First-principles data

Within DFT-PBEsol, the (0 1 0) surface of Sc6 Si1 Te5 (space group C2/m, no. 12) (18.3 Å thick film) is found to have a surface energy per unit area of 0.7 J/m^2.
The (1 0 0) surface of Ce1 Ni2 Si2 (space group I4/mmm, no. 139) (4.0 Å thick film) was studied in DFT-PBEsol, where its average distance from each atom to its closest neighbor equals 2.342 Å, its film thickness t from the outermost nuclear positions equals 2.362 Å and its shortest interatomic distance equals 2.264 Å.
Within MS-PBEl, a neutral Hf vacancy in Mg2HfSnO6 (space group R3) (40-atom cell) is found to have a total magnetization of the cell of 4 μB and a maximum spin magnetic moment on a single atom of 0.634 μB.
The (10-11) surface of Bi1 Cs1 Na2 (space group P-3m1, no. 164) (8.9 Å thick film) was studied in DFT-PBEsol, where its calculated bandgap equals 0.2 eV.
The (0 1 0) surface of Ca1 Se6 Sn4 (space group Cmm2, no. 35) (8.8 Å thick film) was studied in PET-OMat-S (machine-learned potential), where its surface energy per unit area equals 0.1 J/m^2.
Within DFT-PBEsol, Ni7Ru (space group P-6m2) is found to have a formation enthalpy of 0.1 eV/atom.
cubic barium fluoride (space group Fm-3m, no. 225) was studied in DFT-r2SCAN, where its mean atomic volume equals 20 Å³/atom. In the lab, it shows a volume of 19.86 Å³/atom (diffraction).
Within DFT-PBEsol, the (10-11) surface of In2 Ti3 (space group R-3m, no. 166) (3.9 Å thick film) is found to have an electronic density of states near the Fermi level (within about 0.2 eV) of 1.276 states/eV per atom, a degree of spin polarisation around E$_F$ of -16.64 % and a maximum spin magnetic moment on a single atom of 0.913 μB.
Within DFT-r2SCAN, a neutral V vacancy (6-fold site) in V9W4 (space group R-3m) (52-atom cell) is found to have an average nearest-neighbor outward relaxation at the defect site of -0.205 Å and a largest displacement magnitude among host-lattice atoms of 0.233 Å.
Within DFT-HSE06, a (110) surface slab of Mo1 Nb1 Ta1 W1 (≈9 Å thick, Mo → Ru substitution at the outermost Mo sites) is found to have a calculated bandgap of 0.0 eV.
Within DFT-PBEsol, the (1 0 0) surface of Ge1 Ir2 La1 Si1 (space group I4mm, no. 107) (16.5 Å thick film) is found to have an E$_{vac}$ − E$_F$ of 4.2 eV.
Within HSE06+D3, C$_3$NH$_5$Br (space group P-1, no. 2) is found to have a calculated minimum direct band gap of 4.938 eV.
Within DFT-HSE06, the (1 0 0) surface of I5 In4 Tl1 (space group Immm, no. 71) (9.6 Å thick film) is found to have a surface energy per unit area of 0.1 J/m^2.
The point defect Cd$_{Ga}$ (14-fold site) in Ga3 Ru1 Sc1 (space group Pm-3m, no. 221) (substituted fraction x = 1/18) was studied in DFT-HSE06, where its substitution energy E$_{sub}$ equals 0.4 eV.
The neutral point defect Vac$_{P}$ (site 1 of 2) in Al4 As1 N1 P2 (space group Pmm2, no. 25) (32-atom supercell) was studied in vdW-DF (remark: doubtful: the moment doesn't fit the electron count, so bands are partly filled on this k-mesh), where its total magnetization of the cell equals 0.852 μB and its maximum spin magnetic moment on a single atom equals 0.192 μB.
Within HSEsol, the (0 0 1) surface of LuAlO$_3$ (LuAP) (space group Pnma, no. 62) (7.6 Å thick film) is found to have an E$_{vac}$ − E$_{CBM}$ of 2.4 eV.
The neutral point defect Vac$_{N}$ (site 2 of 3) in C1 N6 Ti7 (space group C2/m, no. 12) (42-atom supercell) was studied in HSEsol, where its electronic density of states near the Fermi level (within about 0.4 eV) equals 0.311 states/eV per atom.
Pd1 Ru4 Ti5 (space group P4/mmm, no. 123) was studied in DFT-PBEsol, where its calculated bandgap equals 0.0 eV.
PbCdOCl2 (space group P21/c) was studied in HSEsol, where its calculated bandgap equals 4.4 eV.
The neutral point defect Vac$_{Y}$ (next to 6 Se) in S1 Se3 Tl2 Y2 (space group P3m1, no. 156) (32-atom supercell, elemental reference states) was studied in DFT-PBEsol, where its E$_f$ equals 7.0 eV.
The (10-10) surface of La1 Mg1 Ru1 (space group P-62m, no. 189) (18.8 Å thick film) was studied in DFT-HSE06 (remark: doubtful: it includes the strain energy of another functional's geometry), where its surface energy per unit area equals 0.7 J/m^2.
Within SG4, a (110) film of Mg3Zn2In (about 9 Å thick (on the ordered crystal's own axes), with Ca for the outermost Mg) is found to have an E$_{vac}$ − E$_F$ of 3.0 eV.
Co3 Ni2 Pd1 (space group P3m1, no. 156) was studied in SOGGA (remark: doubtful: it includes the strain energy of another functional's geometry), where its formation enthalpy equals 0.1 eV/atom.
Within DFT-PBEsol, the (10-11) surface of Cu6 Pt1 (space group R-3m, no. 166) (3.5 Å thick film) is found to have an E$_{vac}$ − E$_F$ of 4.6 eV.